formula & symmetry & theory & result & observed \\
\hline
NaCl-type barium telluride & - & DFT-PBEsol & ρ 5.239 g/cm3; mean nearest-neighbor separation 3.476 Å; unit-cell parameter a 6.951 Å; average of the 6 shortest interatomic distances from the Ba site 3.476 Å & density 5.13 g/cm³ (298 K), a = 7 Å (cF8) \\
rock-salt strontium oxide & Fm$\bar{3}$m & DFT (LDA) & mean atomic volume 16 Å³/atom & volume 17.01 Å³/atom (diffraction) \\